Compound	Space group	System	Theory	Remark	Result	measured
AcAuTeO6	P312, trigonal	-	PBEsol	doubtful: the cells may be in different spin or electronic states, so their differences needn't come from the stated change	formation energy from the elements -1.46 eV per atom	-
NbNi4Co	F-43m, cubic	-	LDA	-	average DOS within approximately ±0.2 eV of the Fermi level 1.052 states/eV per atom; electron spin polarization in an energy window around EF -46.91 %; maximum local spin moment 1.188 μ_B	-
WNb2Ge2Si4	C2/m, monoclinic	[001] axis strained uniaxially by +2%	r2SCAN	-	average DOS within approximately ±0.2 eV of the Fermi level 0.260 states/eV per atom; elastic strain energy 6.730 meV atom⁻¹; uniaxial normal stress (compression negative) 7.121 GPa	-
Pt3Ni3Cd2	Pmmm	-	LDA	doubtful: it includes the strain energy of another functional's geometry	formation energy from the elements -0.03 eV per atom	-
CaIn2	R-3m, rhombohedral	-	WC	-	formation energy from the elements -0.27 eV per atom	-
Mn2AlIn	P4/mmm, tetragonal	-	v2-sregTM	-	magnetic moment 1.36 μB per atom	-
Ba2PtIrSb2	P-6m2, hexagonal	-	MACE-MPA-0 (machine-learned potential)	-	cell volume per atom 30.4 Å³ per atom	-
C15H30InN3O3S3	P-1, triclinic	-	rVV10	doubtful: the cell isn't fully relaxed	cell volume per atom 9.8 Å³ per atom	-
Fr8Pd4SbP3	Imm2, orthorhombic	-	PBEsol	-	theoretical band-gap energy 0.00 eV	-
In4Pb3	R-3m, rhombohedral	keeping the In4Sn3 lattice	PBEsol	-	average DOS within approximately ±0.2 eV of the Fermi level 0.551 states/eV per atom	-
C8H7BrO2	P-1, triclinic	pressure: 2 GPa	r2SCAN+D3(BJ)	doubtful	hole eff. mass (directional harmonic avg.) 2.346 m_e	-
gamma-Li3PO4	-	biaxially strained by +1% in the (010) plane	HSE06	-	theoretical Eg (direct) 7.795 eV	unstrained Li3PO4 (Pnma): optical gap 8.16 eV (single crystal, 293 K, optical absorption edge at K = 100 cm-1)
Ag2O3	Fdd2, orthorhombic	biaxially strained by +2% in the (100) plane	HSEsol	-	theoretical Eg (direct) 1.775 eV	-
InTe2	P-3m1, trigonal	+1% biaxial strain in (10-10), no Poisson relaxation	MACE-MPA-0 (machine-learned potential)	-	elastic strain energy 1.518 meV atom⁻¹; ⟨σ∥⟩ (tension positive) 0.772 GPa	-
CaNaAuGeS4	C2, monoclinic	biaxially strained by -1.5% in the (010) plane	r2SCAN	-	cell volume per atom 23.1 Å³ per atom	-
La2Sn2O5Se2	I4/mmm	-	r2SCAN	-	formation energy from the elements -2.29 eV per atom	-
CsVSe2	C2/c	spins alternating (110) planes	mBEEF	doubtful: it includes the strain energy of another functional's geometry	energy relative to the ferromagnetically initialized configuration 64.48 meV per V atom	-
SbAl2B2As5	R3m	-	PBEsol	-	formation energy from the elements 0.15 eV per atom	-
C18H12N4	P-1, triclinic	biaxially strained by +1.5% in the (001) plane	DD-r2SCANH	-	theoretical Eg (direct) 3.327 eV	-
VMnFeAl	F-43m, cubic	-	WC	-	theoretical band-gap energy 0.00 eV	-
YAg2Zn	C2/c, monoclinic	-	PBEsol	-	theoretical band-gap energy 0.00 eV	-
Ag2HgPbS2Te2	C2, monoclinic	-	PET-MAD-S 1.6 (machine-learned potential)	-	lowest ω_opt(Γ) (< 0 if imaginary) 16.69 1/cm	-
CaAg6Ge2	P4/mmm, tetragonal	biaxially strained by -2% in the (001) plane	HSE12s	-	average DOS within approximately ±0.2 eV of the Fermi level 0.263 states/eV per atom; ⟨σ∥⟩ (tension positive) -1.664 GPa	-
RhCo2Pt2	C2/m, monoclinic	-	PBEsol+SOC	-	magnetic moment 0.97 μB per atom	-